Calculations on TiSi2C3 in P3m1 (uniaxial strain ε = -1% along [0001]) with PET-OMat-S (machine-learned potential) yield a strain energy of 1.378 meV/atom and a uniaxial normal stress (compression negative) of -3.783 GPa.
Calculations on Cs2MoOBr5 in I4mm ((001) in-plane biaxial strain of +3%) with PBEsol+U yield a net magnetization of 0.11 μB per atom.
Calculations on K2GaYO4 in P2/m (on the lattice of K2GaInO4) with PBEsol (remark: without LO-TO splitting) yield a highest Γ-point phonon frequency of 568 cm-1.
Calculations on HfIr2Ga in I4/mmm with HSE06 yield an E_form of -0.99 eV per atom.
With r2SCAN, we obtain for Cu2MnSnSSe3 in Cm (remark: without LO-TO splitting) a highest Γ-point phonon frequency of 306 cm-1.
Calculations on YCoH6 in R-3m with PET-OMat-S (machine-learned potential) yield a C44 of 39.55 GPa, a Poisson's ratio (Voigt–Reuss–Hill average) of 0.243, a longitudinal wave speed cL in a polycrystal of 5.843 km s⁻¹, an aggregate shear-wave velocity VS of 3.405 km s⁻¹ and a θD from the mean sound velocity of 577.3 K.
With PET-OMat-S (machine-learned potential), we obtain for MnGa in Cmcm (remark: without LO-TO splitting) a highest Γ-point phonon frequency of 263 cm-1.
Calculations on ordered MgS0.2Se0.2Te0.6 in R3m (uniaxial strain ε = -0.8% along [0001]) with r2SCAN yield a cell length a of 4.387 angstrom, a c lattice constant of 53.50 angstrom, a theoretical density of 3.437 g/cm3, an average nearest-neighbor distance of 2.621 angstrom, a shortest center-to-vertex distance in the S coordination polyhedron of 2.437 angstrom and a maximum first-shell S–neighbour separation r_max of 2.603 angstrom.
Calculations on Hf2TaN2 in R-3m with OFR2 yield a volume per atom of 13.2 A^3/atom.
With HSE06, we obtain for Cd6S3Se2Te in C2/m an electronic DOS in a window of about ±0.4 eV centered on the Fermi energy of 0.069 states/eV per atom.
With HSE06, we obtain for Ni3In2Sn in P6/mmm an E_form of -0.25 eV per atom.
With PET-OMAD-S (machine-learned potential), we obtain for ordered Y2NBr0.5Cl2.5 in Cm a Voigt–Reuss–Hill shear modulus of 18.41 GPa, a Young's modulus (Voigt–Reuss–Hill average) of 44.99 GPa, a highest Γ-point phonon frequency of the simulation cell of 596.9 cm-1, an E_mix (ref. Y2NCl3 and Y2NBr3, both C2/m) of -1.981 meV/atom, a Poisson's ratio (Voigt–Reuss–Hill average) of 0.222 and a longitudinal wave speed cL in a polycrystal of 3.617 km s⁻¹.
Calculations on Mo3B4 in Immm with PET-OMat-S (machine-learned potential) yield a volume per atom of 9.7 A^3/atom.
Calculations on AgCuGa2O4 in P-6m2 (at 4.5 GPa) with r2SCAN yield a calculated minimum vertical band gap of 1.620 eV.
With r2SCAN, we obtain for Rb3WO3F3 in R3 a frequency of the lowest Γ-point optical mode (negative values denote imaginary frequencies) of 53.49 cm-1, an average high-frequency dielectric constant of 2.410, a static refractive index n(0) averaged over directions of 1.552 and a ne − no of -0.058.
With GLLB-SC, we obtain for Zn2VN3 in Cmc21 a calculated minimum vertical band gap of 2.293 eV. Experiment gives Zn2VN3 (alloy, P63mc) a band gap of 2.15 eV (film, optical transmittance edge).
Calculations on SrLa2S2F4 in I4/mmm (+1% biaxial strain in the (001) plane, other dimensions held) with PBEsol (remark: without LO-TO splitting) yield a highest Γ-point phonon frequency of 368 cm-1.
Calculations on ordered Hf0.5Zr0.5In0.5Al0.5 in P4mm with r2SCAN yield a theoretical density of 8.433 g/cm3, an average nearest-neighbor distance of 2.969 angstrom, a cell length a of 3.054 angstrom, a c lattice constant of 8.687 angstrom and an average distance from the Zr site to its 12 nearest neighbors of 3.071 angstrom.
Calculations on KAg2BiCl6 in R-3 with PBEsol yield a static k value of 10.1.
Calculations on Ir4SeS3F4 in R3m with PET-MAD-S 1.6+D3(BJ) (machine-learned potential) yield an E_form of -0.90 eV per atom.
Calculations on Mg2TiSnO6 in R3 with r2SCAN+D3(BJ) yield a volume per atom of 10.7 A^3/atom.
Calculations on ordered Mg0.75Cd0.25S0.75Se0.25 in Cm with r2SCAN+SOC yield a calculated electronic band gap of 2.88 eV.
With r2SCAN, we obtain for CaIr2SiPb in I4mm (at the lattice parameters of CaIr2SiGe) a frequency of the lowest Γ-point optical mode (negative values denote imaginary frequencies) of 100.1 cm-1.
Calculations on B20 CoSi in P213 (+3% uniaxial strain along [111]) with PBEsol yield a strain energy of 9.121 meV/atom and a uniaxial normal stress (compression negative) of 9.029 GPa.